Calculated properties

crystal; space group; theory; remark; result; experiment
Mg3In2S6; C2/m; hybrid DFT (HSE06); -; "computed smallest direct band-gap energy Eg,dir 2.65 eV; computed Eg^SOC 2.28 eV; theoretical density 3.71 g/cm3; ΔE vs. competing phases 75 meV per atom"; -
CaV3O8; P21/m; r2SCAN+U; -; computed smallest direct band-gap energy Eg,dir 0.30 eV; -
BiBr2Cl; C2/m; HSE06+D3; -; "computed smallest direct band-gap energy Eg,dir 3.70 eV; theoretical density 5.07 g/cm3; ΔE vs. competing phases 16 meV per atom"; -
pyrochlore Lu2V2O7; -; r2SCAN+U; -; "computed smallest direct band-gap energy Eg,dir 0.87 eV; computed Eg^SOC 0.55 eV"; -
Cu2HgSiSeS3; Cm; HSEsol; -; "computed smallest direct band-gap energy Eg,dir 1.49 eV; theoretical density 5.63 g/cm3; ΔE vs. competing phases 18 meV per atom"; -
Cu2HgSnSe3S; Cm; hybrid DFT (HSE06); -; computed smallest direct band-gap energy Eg,dir 0.43 eV; -
orthorhombic BaSiO3; -; hybrid DFT (HSE06); -; computed smallest direct band-gap energy Eg,dir 6.50 eV; -
Ga4SnO7; Pmn21; DFT (r2SCAN); -; computed smallest direct band-gap energy Eg,dir 3.50 eV; -
Ba3MoO6; R-3; hybrid DFT (HSE06); -; "computed smallest direct band-gap energy Eg,dir 3.78 eV; computed Eg^SOC 3.76 eV"; -
Ge(SeO3)2; P21/c; HSE06+D3; -; "computed smallest direct band-gap energy Eg,dir 6.03 eV; theoretical density 4.42 g/cm3; ΔE vs. competing phases -40 meV per atom"; band gap 5.27 eV (powder, optical diffuse reflectance), density 4.336 g/cm³ (α, monoclinic, single crystal, X-ray density from lattice parameters)
Ba4Nb2O9; P63/m; hybrid DFT (HSE06); -; "computed smallest direct band-gap energy Eg,dir 5.22 eV; theoretical density 5.52 g/cm3; ΔE vs. competing phases -23 meV per atom"; -
Ag2CdGeSe4; Pna21; hybrid DFT (HSE06); -; "computed smallest direct band-gap energy Eg,dir 1.23 eV; theoretical density 5.56 g/cm3; ΔE vs. competing phases -19 meV per atom"; -
Sr2Zn(OH)6; P21/c; hybrid DFT (HSE06); -; computed smallest direct band-gap energy Eg,dir 5.54 eV; -
BaGa2As2; P2/m; r2SCANh; -; "computed smallest direct band-gap energy Eg,dir 0.65 eV; theoretical density 5.47 g/cm3; ΔE vs. competing phases 23 meV per atom"; BaGa2As2 (phase not stated): density 5.53 g/cm³ (200 K, calculated from X-ray cell)
Ca5Sb2Te2; C2/m; hybrid DFT (HSE06); -; computed smallest direct band-gap energy Eg,dir 1.12 eV; -
Cu2MgIn2S5; Cm; hybrid DFT (HSE06); -; computed smallest direct band-gap energy Eg,dir 1.26 eV; -
Mg4MnTiO8; P2/m; r2SCAN+U; -; computed smallest direct band-gap energy Eg,dir 2.45 eV; -
AgInSnS4; P4122; hybrid DFT (HSE06); -; "computed smallest direct band-gap energy Eg,dir 1.85 eV; computed Eg^SOC 1.69 eV"; -
ordered Cd0.8Zn0.2S; I-4; hybrid DFT (HSE06); -; computed smallest direct band-gap energy Eg,dir 2.28 eV; -
K2CuTaSe4; Fddd; hybrid DFT (HSE06); -; computed smallest direct band-gap energy Eg,dir 2.97 eV; -
FeSi-type OsSi; P213; DFT (r2SCAN); -; computed smallest direct band-gap energy Eg,dir 0.67 eV; band gap 0.34 eV (cubic FeSi type, 300 K)
YInO3; Ibca; hybrid DFT (HSE06); -; computed smallest direct band-gap energy Eg,dir 3.62 eV; -
FeSbO4; I41md; r2SCAN+U; -; computed smallest direct band-gap energy Eg,dir 2.01 eV; -
PbSb2O6-type CaSb2O6; P-31m; hybrid DFT (HSE06); -; computed smallest direct band-gap energy Eg,dir 5.10 eV; -
Mg2Si2As3P; C2; HSEsol; -; "computed smallest direct band-gap energy Eg,dir 1.71 eV; computed Eg^SOC 1.68 eV; theoretical density 3.35 g/cm3; ΔE vs. competing phases 2 meV per atom"; -
NaLi2ErI6; C2; hybrid DFT (HSE06); 4f levels left out; "computed smallest direct band-gap energy Eg,dir 4.37 eV; computed Eg^SOC 3.90 eV"; -
HgZnTeS; R3m; DFT (r2SCAN); -; computed smallest direct band-gap energy Eg,dir 0.07 eV; -
beta-PbO; Pbcm; hybrid DFT (HSE06); -; computed smallest direct band-gap energy Eg,dir 3.16 eV; PbO (P4/nmm): smallest direct gap 2.84 eV (300 K, optical absorption)
Cu2O(SO4); C2/m; DFT (r2SCAN); -; computed smallest direct band-gap energy Eg,dir 1.12 eV; -
NaCuSe2; P21/c; hybrid DFT (HSE06); -; computed smallest direct band-gap energy Eg,dir 1.30 eV; -
Lu2S3; R-3c; PBE0; -; "computed smallest direct band-gap energy Eg,dir 4.59 eV; theoretical density 6.19 g/cm3; ΔE vs. competing phases 14 meV per atom"; density 6.25 g/cm³ (corundum, X-ray density, X-ray diffraction)
Cs2MnTe2; Ibam; hybrid DFT (HSE06); -; computed smallest direct band-gap energy Eg,dir 3.23 eV; -